| Compound | Symmetry | Functional | Result | lab value |
|---|---|---|---|---|
| NaNbSe2 | P63/mmc | DFT-PBE | density 5.480 g/cm³; mean distance to the nearest neighbour 2.716 Å; lattice constant a 3.573 Å; lattice constant c 15.01 Å; mean distance from the Se site to its 7 nearest neighbours 2.865 Å | a = 3.476, c = 15.366 Å (diffraction) |
| CoNiGe2 | Pmm2 | DFT-PBE | density 8.332 g/cm³; mean distance to the nearest neighbour 2.402 Å; lattice constant a 3.130 Å; lattice constant b 3.427 Å; lattice constant c 4.885 Å; mean distance from the Ge site to its 6 nearest neighbours 2.458 Å | - |